DFT results

We ran HSE06 on cobalt tellurite (Pnma, No. 62) and found that its V/N is 12.1 Å3/atom.

When Co₁₆Sc₆Si₇ (Fm3̄m, No. 225) is calculated with r2SCAN, the V/N is 12.6 Å3/atom.

When cubic NbSrO₃ is calculated with r2SCAN, the V/N is 13.2 Å3/atom. Measurements on NbSrO3 (Pnma) find a volume of 13.07 Å³/atom (diffraction).

We ran r2SCAN on Fe₂MoB₄ (Immm, No. 71) and found that its V/N is 8.4 Å3/atom. Experiment gives it a volume of 8.47 Å³/atom (diffraction).

When Sr2LuRuO6 (P21/c) is calculated with r2SCAN, the V/N is 13.4 Å3/atom. When it is measured, the volume is 13.36 Å³/atom (diffraction).

When CoMo₃B₃ (Cmcm, No. 63) is calculated with r2SCAN, the V/N is 10.2 Å3/atom.

When PdSe (P42/m) is calculated with r2SCAN, the V/N is 20.1 Å3/atom. Experimentally, PdSe (P42/mbc) has a volume of 19.50 Å³/atom (153 K, diffraction).

We ran r2SCAN on ordered W₀.₅Mo₀.₅ (Fd3̄m, No. 227) and found that its V/N is 15.8 Å3/atom.

We ran r2SCAN on NiLi₂Ge₂ (I4₁/amd, No. 141) and found that its V/N is 14.2 Å3/atom.

We ran r2SCAN+rVV10 on Al₂CS (R3̄m, No. 166) and found that its V/N is 15.3 Å3/atom.

When Cd2OTe (I-42d) is calculated with r2SCAN+rVV10, the V/N is 23.4 Å3/atom.

We ran r2SCAN on Zr4AuIn3 (P4/mmm) and found that its V/N is 21.3 Å3/atom.

When Mn₄ScCaSi₄ (P4/mmm, No. 123) is calculated with r2SCAN, the V/N is 16.5 Å3/atom.

We ran rev-vdW-DF2 on gold monochloride (I4₁/amd, No. 141) and found that its V/N is 25.1 Å3/atom.

We ran r2SCAN on Hf₂ScN₃ (P3̄m1, No. 164) and found that its V/N is 11.5 Å3/atom.

When Rb2LiNbS4 (P-1) is calculated with r2SCAN+rVV10, the V/N is 27.8 Å3/atom. In the lab, it shows a volume of 27.91 Å³/atom (diffraction).

We ran r2SCAN on LuTm₃ (P6₃/mmc, No. 194) and found that its V/N is 30.4 Å3/atom.

When Fe₂SrGe₂ (C2/m, No. 12) is calculated with r2SCAN, the V/N is 18.7 Å3/atom.

When Bi₂Po₃ (R3̄m, No. 166) is calculated with r2SCAN+rVV10, the V/N is 36.8 Å3/atom.

When Al₂InN₃ (Cmc2₁, No. 36) is calculated with HSE06, the V/N is 11.8 Å3/atom.

When Ba₂Se₃ (C2/m, No. 12) is calculated with r2SCAN+rVV10, the V/N is 33.6 Å3/atom.

We ran r2SCAN+rVV10 on rock-salt HoSe (Fm-3m) and found that its V/N is 23.0 Å3/atom. In experiments on it, the volume is 22.74 Å³/atom (diffraction).

When ScY₃O₆ (Ia3̄, No. 206) is calculated with r2SCAN, the V/N is 14.2 Å3/atom.

We ran r2SCAN on CuMnZr₄ (P4/mcc, No. 124) and found that its V/N is 19.5 Å3/atom.

We ran HSE06 on Be₂ZnTe₃ (Cc, No. 9) and found that its V/N is 24.4 Å3/atom.

We ran PBEsol on VTaC (P3m1, No. 156) and found that its V/N is 12.2 Å3/atom.

When PdTi (P4/nmm, No. 129) (no spin) is calculated with r2SCAN, the V/N is 15.7 Å3/atom. In the lab, PdTi (Pm-3m) shows a volume of 16.08 Å³/atom (diffraction).

When Mg2VN3 (Cmc21) is calculated with r2SCANh, the V/N is 11.9 Å3/atom.

We ran r2SCAN+rVV10 on rhombohedral antimony triselenide (R3̄m, No. 166) and found that its V/N is 27.2 Å3/atom. When Sb2Se3 (Pnma) is measured, the volume is 26.92 Å³/atom (diffraction).

We ran r2SCAN on Nb₂LiO₅ (P1̄, No. 2) and found that its V/N is 10.9 Å3/atom.

When Co₂Sc₆Ge (Immm, No. 71) is calculated with r2SCAN, the V/N is 19.2 Å3/atom.

We ran r2SCAN on AlScMgO₄ (R3m, No. 160) and found that its V/N is 10.8 Å3/atom.